Computed values

- Pb2 S1 Se1 (P4/mmm), +3% uniaxial strain along [001]: MACE-MPA-0 (machine-learned potential) (remark: without LO-TO splitting) top optical phonon 77 cm-1
- Sr4AlGa3Si4H4 (P3m1): MACE-MPA-0 (machine-learned potential) lowest optical phonon at the zone centre (negative if imaginary) 89.47 cm⁻¹
- ZrS2 (Pca21), -0.75% uniaxial strain along [100]: HSE06@PBE calculated band gap 1.92 eV; vs expt.: unstrained ZrS2 (C6, P-3m1): band gap 1.68 eV (indirect)
- Al2 In1 (I4/mmm), at 12 GPa: PBEsol calculated band gap 0.00 eV
- InSe, sheet, +4.8% biaxial strain in its plane: PBE calculated smallest direct gap 0.824 eV
- Se3 Te1 W2 (Imm2), -3.6% biaxial strain in the (010) plane: PBE+D3(BJ) volume 19.9 Å³/atom
- In3Al3N4P2 (Cm): PET-OMat-S (machine-learned potential) elastic Debye temperature 394.1 K
- fcc Hf: PET-OMat-S (machine-learned potential) shear modulus (Hill average) 39.27 GPa, Young's modulus (Hill average) 102.7 GPa, elastic constant C11 115.9 GPa, elastic constant C12 75.04 GPa, elastic constant C44 60.73 GPa, Poisson's ratio (Hill average) 0.307; vs expt.: Hf (P63/mmc): shear modulus 55.8 GPa (polycrystal, 293 K), Poisson's ratio 0.3 (97.0 wt% Hf, 2.8 wt% Zr); Hf (hcp, P63/mmc): Young's modulus 138 GPa (294 K)
- tetragonal LaOF (P4/nmm): PBE calculated band gap 4.38 eV
- L11 NiCu (R-3m), -0.8% uniaxial strain along [1-100]: PBEsol mean Fermi velocity 3.505 10⁵ m/s, energy relative to the unstrained cell 0.567 meV/atom, uniaxial stress, positive in tension -2.233 GPa
- Al8 Cr1 Mo1 (C2/m): PBEsol volume 14.8 Å³/atom
- Al1 C1 Mn3 (Pm-3m), spins ferromagnetic: PBEsol net moment 0.77 μB/atom; vs expt.: Al1 C1 Mn3 (Pm-3m): saturation moment per atom 0.726 μB (powder, 77 K, Faraday balance)
- O6 Pb2 Sn1 Ti1 (R3m): PBE (remark: doubtful) mean electron mass 0.97 m_e
- Ge1 Se1 Sn2 Te2 (P-3m1), +3.6% shear strain between [0001] and [1-100]: PET-OMat-S (machine-learned potential) energy relative to the unstrained cell 5.044 meV/atom, shear stress 1.548 GPa
- Al1 Li1 S2 (P3m1): LDA (remark: doubtful) hole mass (harmonic mean over directions) 0.890 m_e
- In2 S1 Te1 (P21/m): LDA density 6.068 g/cm³, mean distance to the nearest neighbour 2.725 Å, lattice constant a 7.904 Å, lattice constant b 6.750 Å, lattice constant c 7.988 Å, β of the conventional cell 90.88 °
- Al3 As2 In3 P1 Sb3 (Cm), at 1.5 GPa: PBE volume 28.4 Å³/atom
- demicheleite-(Br) (BiSBr): HSE06@PBE calculated band gap 2.63 eV; vs expt.: band gap 1.95 eV (experimental value quoted from Springer Materials)
- 2H-AlN, -0.8% biaxial strain in the (10-10) plane: PET-MAD-S 1.6 (machine-learned potential) volume 10.3 Å³/atom; vs expt.: unstrained AlN (P63mc): volume 10.43 Å³/atom (diffraction)
- Al2 Ni1 (P-3m1): PBEsol lattice constant a 2.781 Å, lattice constant c 6.047 Å, density 4.619 g/cm³, mean distance to the nearest neighbour 2.454 Å, shortest distance from Al to its first shell of neighbours 2.454 Å, longest distance from Al to its first shell of neighbours 2.454 Å
- Mg2 Pd1 Zn1 (P4/mmm), -2% uniaxial strain along [110]: PBE lowest optical phonon at the zone centre (negative if imaginary) 119.7 cm⁻¹
- Ti1 Zr1 (Pm-3m), at 15 GPa: PBEsol volume 17.1 Å³/atom
- Nb (Im-3m): PBEsol bulk modulus 184 GPa; vs expt.: bulk modulus 170 GPa (polycrystal, 293 K)
- K2 Mn3 O6 Pd1 (R-3m): r2SCAN net moment 0.91 μB/atom